Simulation summary

Ti4RhIn (space group #123) by r2SCAN => cell volume per atom 16.9 Å³/atom
MgMnNi4Au2N2 (space group I4/mmm), -3% biaxial strain in the (100) plane by r2SCAN (remark: not the ground state) => lowest ω_opt(Γ) (< 0 if imaginary) 72.32 cm-1
ZrWCoSi2 (space group #119), (110)-plane biaxial strain: +1.5% by HSE06 (remark: doubtful) => energy relative to the unstrained structure 8.223 meV per atom, avg. in-plane stress (+ = tension) 5.844 GPa
LiBiTe2 (space group #166) by PBEsol (remark: doubtful) => static dielectric constant κ 70.1
La2ZnGa (space group #25) by r2SCAN => ρ 6.639 g/cm³, mean nearest-neighbour (NN) spacing 3.165 Å, unit cell dimension a 3.826 Å, unit-cell parameter b 5.018 Å, c 5.379 Å, average Ga-site bond length (12 nearest neighbors) 3.335 Å
Al4PAs3 (space group #115) by LDA => harmonic mean of the directional hole effective masses 0.254 mₑ
rhombohedral BiAlO3 by PBEsol (remark: without LO-TO splitting) => highest phonon wavenumber at q = 0 (without LO–TO splitting) 720 cm-1
Pd5SnSe2 (space group #139), +3% biaxial strain parallel to (001), zero out-of-plane strain by r2SCAN+D3(BJ) => electronic density of states near the Fermi level (within about 0.2 eV) 0.501 states/eV per atom, avg. in-plane stress (+ = tension) 3.664 GPa
MgAg2SiS4 (space group #82) by r2SCAN+rVV10 => harmonic mean of the directional hole effective masses 1.087 mₑ
Ca2AgO6I (space group #146), uniaxial strain ∥ [1-100]: +3% by GW (G₀W₀@HSE06) => computed lowest direct bandgap 4.018 eV
BaCaAg2Te2F2 (space group #99), at p = 3 GPa by HSE06 => computed band gap 2.38 eV
CaSnS2 (space group #123) by SevenNet-l3i5 (machine-learned potential) (remark: without LO-TO splitting) => highest phonon wavenumber at q = 0 (without LO–TO splitting) 203 cm-1
TiGeO4 (space group #119), (110)-plane biaxial strain: -2.4% by HSE06 (remark: without LO-TO splitting) => highest phonon wavenumber at q = 0 (without LO–TO splitting) 787 cm-1
CaCuO2 (space group #123), uniaxial strain ∥ [100]: +2% by rev-vdW-DF2 (remark: without LO-TO splitting) => highest phonon wavenumber at q = 0 (without LO–TO splitting) 618 cm-1; vs expt.: CaCuO2 (infinite-layer, P4/mmm): highest zone-centre phonon 573 cm⁻¹ (film, 300 K, infrared reflectivity)
Sc3AlN4 (space group #12), (001)-plane biaxial strain: +1.5% by vdW-DF2 => energy relative to the unstrained structure 5.619 meV per atom, avg. in-plane stress (+ = tension) 5.301 GPa
CdSe (cadmium selenide) (space group #154) by r2SCAN+D3(BJ) => cell volume per atom 24.3 Å³/atom; vs expt.: CdSe (P63mc): volume 28.05 Å³/atom (diffraction)
Be2Zn3Se4Te (space group #160), (11-20)-plane biaxial strain: -3% by SevenNet-0+D3(BJ) (machine-learned potential) => cell volume per atom 20.7 Å³/atom
CaBi2HfO6 (space group #146) by SCAN => computed lowest direct bandgap 3.640 eV
Sr2CuGe (space group Amm2) by PBEsol (remark: without LO-TO splitting) => highest phonon wavenumber at q = 0 (without LO–TO splitting) 222 cm-1
Ba3Zn2P4 (space group #12) by PBEsol => compression modulus 51 GPa
hcp Al (space group P63/mmc), +1.6% uniaxial strain along [0001] by r2SCAN => electronic density of states near the Fermi level (within about 0.2 eV) 0.386 states/eV per atom, average Fermi velocity 15.37 10⁵ m/s, tension-positive uniaxial stress 1.403 GPa
SrCaPt3Zn (space group #160) by HSE06 => formation energy from the elements -0.92 eV per atom
Ga2TeS (space group P63mc), +2.4% biaxial strain in the (0001) plane, other dimensions held by HSE06+D3 => lowest ω_opt(Γ) (< 0 if imaginary) 15.14 cm-1
V3Mo2 (space group R-3m), -2.25% uniaxial strain along [0001] by HSE06 => cell volume per atom 13.8 Å³/atom
CaMg2H6 (space group P4/mmm) by r2SCAN (remark: without LO-TO splitting) => highest phonon wavenumber at q = 0 (without LO–TO splitting) 1773 cm-1
Ga4AlP3Sb2 (space group #160), in the Ga4AlAs3Sb2 lattice by r2SCAN => computed band gap 0.00 eV
CaLaAsSe (space group #160) by r2SCAN+D3(BJ) => static dielectric constant κ 18.3
MgAl2O4 spinel (space group Fd-3m), -2% biaxial strain in the (110) plane by PBEsol => energy relative to the unstrained structure 9.856 meV per atom, avg. in-plane stress (+ = tension) -8.087 GPa
InGa2N2As (space group #44) by SCAN => electronic density of states near the Fermi level (within about 0.4 eV) 0.104 states/eV per atom
K2YInO4 (space group #10) by MVS => electron effective mass 0.37 mₑ
Cs2Na2SeIBr (space group #107) by HSE06 => computed lowest direct bandgap 3.273 eV
Al6P5As (space group #115), uniaxial strain ∥ [001]: +0.8% by PBEsol => energy relative to the unstrained structure 0.322 meV per atom, tension-positive uniaxial stress 0.654 GPa